Simulation summary

Formula; Symmetry; Theory; Result; measured
lithium antimonide (Li3Sb); Pm-3n; DFT-PBEsol; "lowest optical-branch frequency at the BZ center (negative for an imaginary mode) 88.30 cm⁻¹; lattice thermal conductivity (κxx + κyy + κzz)/3 at 300 K 5.058 W/mK; Tr(κL)/3 at 300 K with zero isotopic mass variance 5.368 W/mK"; Li3Sb (Fm-3m): thermal conductivity 2 W/(m K) (polycrystal, 98% dense, 300 K, less the electrons' part, laser flash with Dulong-Petit heat capacity)
YHf2Al6; P6/mmm; MACE-MPA-0 (machine-learned potential); lowest optical-branch frequency at the BZ center (negative for an imaginary mode) 83.08 cm⁻¹; -